Calculated properties

DFT (PBE) run on Sc5N4P (001) in I4/m, 7.1 Å slab finished: mean distance to the closest neighbouring atom = 2.213 Å, film thickness (nucleus to nucleus) = 5.718 Å, minimum atomic pair distance r_min = 2.145 Å
PBE+D3(BJ) run on Ga4TeSe3 in P2/m finished: hole effective mass (harmonic mean over directions) = 0.183 m_e
r2SCAN meta-GGA run on rock-salt TiN in Fm-3m, neutral N vacancy, 32-atom cell, Ti-rich finished: ΔEf = -0.76 eV
r2SCAN meta-GGA run on Cd2Zn3S4Se in R3m, substitutional arsenic on the sulfur site (site 1 of 4), with 25% arsenic finished: calculated E_LUMO − E_HOMO = 0.000 eV
DFT-LDA run on CdHgSeTe in P3m1 finished: a-axis length = 4.419 Å, c-axis lattice parameter = 7.232 Å, ρ_calc = 7.054 g/cm³, mean distance to the closest neighbouring atom = 2.661 Å, minimum atomic pair distance r_min = 2.610 Å
DFT (PBEsol) run on PtLi2H2 in I4/mmm finished: volume per atom = 9.7 A^3/atom
DFT (PBEsol) run on Ga2Al2SbAs3 in P3m1 finished: volume per atom = 24.2 A^3/atom
r2SCAN+rVV10 run on MgZn5S3Te3 in Pm, substitutional copper on the zinc site (site 2 of 5), sublattice concentration 1/10 (remark: doubtful: the moment doesn't fit the electron count, so bands are partly filled on this k-mesh) finished: total magnetic moment per cell = 0.556 μB, largest local spin magnetic moment μ_spin = 0.120 μB
DFT (PBE) run on Hf2Zr3N5 in C2/m, substitutional arsenic on the nitrogen site (next to 3 Hf and 3 Zr), sublattice concentration 1/15 finished: electronic density of states near the Fermi level (within about 0.4 eV) = 0.334 states/eV per atom
DFT (PBE) run on α-quartz SiO2 (0001), 9.1 Å slab finished: E_vac − E_VBM = 8.34 eV; vs experimental value: SiO2 (amorphous): ionisation energy 9.4 eV
DFT (PBEsol) run on diamond-cubic Ge in Fd-3m, (001) surface, 4.3 Å film, hydrogen-capped finished: E_vac − E_VBM = 5.38 eV
DFT (PBE) run on GeBi2Te4 in R3m, sheet, 1 layer (remark: doubtful) finished: EA = 4.88 eV
DFT (PBE) run on In2AlPAs2 in Cm finished: bulk modulus B = 58 GPa
PBE+D3(BJ) run on InGaSe2 in P3m1, two-dimensional (2D) nanosheet, 1 monolayer finished: hole effective mass (harmonic mean over directions) = 3.438 m_e
SCAN run on BaCaTi2O6 in Amm2, neutral vacant titanium site, 30-atom supercell, elemental reference states (remark: doubtful: it includes the strain energy of another functional's geometry) finished: ΔEf = 12.80 eV
DFT (PBEsol) run on ScIn2GaO6 in R3, substitutional lead on the gallium site, sublattice concentration 1/4 finished: calculated largest energy gap near the Fermi level = 1.139 eV, calculated E_LUMO − E_HOMO = 0.000 eV
DFT (PBEsol) run on PtPdTe4 in P21/c finished: ΔHf = -0.32 eV per atom
DFT (PBE) run on Ti2MnOs in Fm-3m, substitutional cobalt on the manganese site, sublattice concentration 1/8 finished: substitution energy E_sub = -0.55 eV
r2SCAN meta-GGA run on Be2YNbSi2 in P-3m1, neutral vacant beryllium site, 24-atom host supercell finished: electronic density of states near the Fermi level (within about 0.4 eV) = 0.256 states/eV per atom
optB88-vdW run on stannite Cu2ZnGeS4 in I-42m, neutral Ge vacancy, 32-atom cell, from the pure elements (remark: doubtful: it includes the strain energy of another functional's geometry) finished: ΔEf = 2.85 eV
HSE06@PBE run on Li2TaNbO6 (11-20) in R-3, 7.8 Å slab finished: EA = 3.50 eV
HSE06 hybrid DFT run on MgHgZnTe3 (11-20) in P3m1, 4.5 Å slab finished: calculated lowest direct bandgap = 2.821 eV
DFT (PBE) run on double perovskite Ba2LiReO6 finished: ε(0) = 30.9
BLYP run on In2GaAl2P5 in R3m, (11-20) surface, 8.0 Å film finished: EA = 3.78 eV
LAK run on InGaAl2P4 in Pm, neutral aluminum antisite on the indium site, 32-atom supercell, elemental reference states (remark: doubtful: it includes the strain energy of another functional's geometry) finished: ΔEf = -0.91 eV
PET-OMat-S (machine-learned potential) run on rock-salt SnS in Fm-3m finished: volume per atom = 25.0 A^3/atom; vs experimental value: volume 24.39 Å³/atom (diffraction)
PBE+D3 run on Ga2TeSe in P-3m1 finished: calculated lowest direct bandgap = 0.457 eV; vs experimental value: GaTe0.5Se0.5 (alloy, monoclinic, C2/m): band gap 1.8 eV (nanostructure, photoluminescence)
MACE-MPA-0 (machine-learned potential) run on Sc2TaNbO8 in P2 finished: bulk modulus B = 162 GPa
DFT (PBEsol) run on ScZrGa2 (110) in Pmmm, 4.8 Å slab finished: electronic density of states near the Fermi level (within about 0.2 eV) = 1.005 states/eV per atom
DFT (PBEsol) run on In3As2Sb (11-20) in P3m1, 4.4 Å slab finished: mean distance to the closest neighbouring atom = 2.628 Å, film thickness (nucleus to nucleus) = 3.152 Å, minimum atomic pair distance r_min = 2.591 Å
DFT (PBE) run on InPb4Te5 (110) in I4/mmm, 12.8 Å slab finished: work function = 4.20 eV
DFT (PBE) run on ZrTaSnSe4S2, two-dimensional (2D) nanosheet finished: mean distance to the closest neighbouring atom = 2.583 Å, thickness excluding van der Waals radii = 3.371 Å, a-axis length = 3.683 Å, cell length b = 19.60 Å, average bond length from S to its 3 closest atoms = 2.562 Å, average bond length from Se to its 3 closest atoms = 2.699 Å